Simulation summary

hexagonal Au1 C2 Hf4 Hg1 [P-6m2, #187]
functional: MACE-MPA-0 (machine-learned potential)
elastic stiffness c44: 59.38 GPa
Hill-averaged Poisson ratio: 0.298
v_L (polycrystal): 4.060 km s⁻¹
transverse wave speed c_T in a polycrystalline solid: 2.176 km s⁻¹
elastic-constant Debye temperature T_D: 282.1 K

trigonal Ag2 Mn7 Ru3 [P3m1, #156]
functional: PBEsol
density of electronic states g(E) within roughly 0.4 eV on either side of the Fermi level: 1.181 states/eV per atom
near-E_F spin polarization: -3.32 %
largest local magnetic moment (spin contribution): 0.640 Bohr magnetons

Ga2TeSe [P-3m1], at 2 GPa
functional: r2SCAN+D3(BJ)
volume per atom: 25.8 Å³/atom

rhombohedral Co2 Hf1 Ni1 O6 [R3, #146], (0001)-plane biaxial strain: +0.8%
functional: PBEsol
volume per atom: 9.6 Å³/atom

cubic pyrochlore calcium pyrotantalate, (001)-plane biaxial strain: -2%
functional: r2SCAN
computed VBM–CBM gap: 2.67 eV

monoclinic Hf5 Pb1 Se8 [C2/m, #12], biaxially strained by +2% in the (100) plane, cell otherwise fixed
functional: r2SCAN+rVV10
computed VBM–CBM gap: 0.00 eV

tetragonal Ag2 Au1 Ni1 [P4/mmm, #123], P = 6 GPa
functional: r2SCAN
remark: doubtful: the average over energy may be far from the value at the Fermi level itself, and can even change the other way
density of electronic states g(E) within roughly 0.2 eV on either side of the Fermi level: 0.553 states/eV per atom

orthorhombic C5H3Br2N [Fmm2, #42]
functional: HSE06+D3(BJ)
minimum optical phonon frequency ω_min at the Γ point (imaginary modes negative): 29.46 cm^-1

tetragonal Al4 Ni3 Rh1 [P4/mmm, #123]
functional: rSCAN
density of electronic states g(E) within roughly 0.2 eV on either side of the Fermi level: 0.492 states/eV per atom

LaEuMn2O6 [P4/mmm]
functional: HSE06
magnetic moment: 1.40 Bohr magnetons per atom

Y2Si2O7 [Fd-3m], +1% uniaxial strain along [110], other dimensions held
functional: SCAN
remark: doubtful
harmonic mean of the directional hole effective masses: 1.505 m_e

rhombohedral As7 Ga2 In5 [R3m, #160]
functional: PBEsol
elastic stiffness c44: 25.23 GPa
Hill-averaged Poisson ratio: 0.290
empirical Vickers hardness estimate: 4.290 GPa
v_L (polycrystal): 4.173 km s⁻¹
transverse wave speed c_T in a polycrystalline solid: 2.270 km s⁻¹
elastic-constant Debye temperature T_D: 252.5 K

tetragonal Cu2 Ge1 Mn1 S4 [I-42m, #121], (001)-plane biaxial strain: -1%
functional: HSE06
computed VBM–CBM gap: 1.65 eV
experiment: Cu2 Ge1 Mn1 S4 (Pmn21): optical gap = 2.21 eV (from a fit that takes the gap as direct, at an unstated temperature, by diffuse reflectance, on a powder)

NbRu2Co [Pmm2]
functional: PBEsol
volume per atom: 13.4 Å³/atom

trigonal Pt1 S3 Se3 Sn2 [P3m1, #156], P = 3 GPa
functional: HSE06+D3
lattice parameter a: 3.662 Å
c-axis lattice parameter: 16.39 Å
ρ: 6.678 g/cm3
mean nearest-neighbour distance: 2.533 Å
smallest first-neighbour distance of platinum: 2.406 Å
longest Pt bond length in the first coordination shell: 2.468 Å

monoclinic Ir1 Rb4 S4 [C2/m, #12]
functional: r2SCAN
remark: not the ground state
magnetic moment: 0.33 Bohr magnetons per atom

rhombohedral Hg1 S2 Te3 Zn4 [R3m, #160], (0001)-plane biaxial strain: +1%
functional: PBEsol
computed VBM–CBM gap: 0.00 eV

cubic Laves phase uranium dialuminide, +2% [001] uniaxial strain
functional: PBEsol
volume per atom: 18.7 Å³/atom

orthorhombic C1 V2 Zr1 [Cmcm, #63]
functional: PET-OMat-S (machine-learned potential)
ΔE_f: -0.33 eV atom⁻¹

MoF6 [R-3]
functional: HSE06+D3(BJ)
volume per atom: 14.7 Å³/atom
experiment: MoF6 (Pnma): volume = 14.16 Å³/atom (diffraction)

Ru3Ga [Pm-3m], on the lattice of Fe3Ga
functional: r2SCAN
bulk modulus B: 471 GPa

gahnite (zinc aluminate)
functional: GW (G0W0 from r2SCAN)
computed VBM–CBM gap: 6.89 eV

cubic Mo5 Zr3 [Im-3m, #229]
functional: r2SCAN
volume per atom: 17.7 Å³/atom

monoclinic Ag2 Ba2 S1 Se4 Ti1 [Cm, #8], in the Ba2Ag2ZrSe4S lattice
functional: optB88-vdW
density of electronic states g(E) within roughly 0.2 eV on either side of the Fermi level: 0.121 states/eV per atom

tetragonal Mo1 O6 Re1 [P4/mmm, #123]
functional: SevenNet-l3i5 (machine-learned potential)
bulk modulus B: 211 GPa

orthorhombic Al5 As1 Ga1 P5 [Pmm2, #25]
functional: GFN1-xTB (tight binding)
minimum optical phonon frequency ω_min at the Γ point (imaginary modes negative): 62.05 cm^-1

trigonal Co2 La9 Sn3 [P-3m1, #164]
functional: PBEsol
volume per atom: 28.8 Å³/atom

hexagonal As1 Ba1 Pd1 [P-6m2, #187]
functional: AM05
ΔE_f: -0.97 eV atom⁻¹

trigonal Ag2 Al3 Ni1 [P3m1, #156]
functional: MACE-MPA-0 (machine-learned potential)
minimum optical phonon frequency ω_min at the Γ point (imaginary modes negative): 37.66 cm^-1

FePd3Ni2 [Cmmm]
functional: SevenNet-0 (machine-learned potential)
Voigt–Reuss–Hill shear modulus: 41.78 GPa
Hill-averaged Young's modulus: 114.9 GPa
Hill-averaged Poisson ratio: 0.375
v_L (polycrystal): 4.545 km s⁻¹
transverse wave speed c_T in a polycrystalline solid: 2.033 km s⁻¹
elastic-constant Debye temperature T_D: 286.9 K

trigonal Br1 H1 I1 La1 [P3m1, #156]
functional: r2SCAN+D3(BJ)
ρ: 5.202 g/cm3
mean nearest-neighbour distance: 2.777 Å
lattice parameter a: 4.158 Å
c-axis lattice parameter: 29.57 Å
mean bond length between the La site and its 3 nearest neighbours: 2.401 Å

RbMgCrCl6 [P312], spins alternating (0001) planes
functional: HSE06
computed VBM–CBM gap: 4.22 eV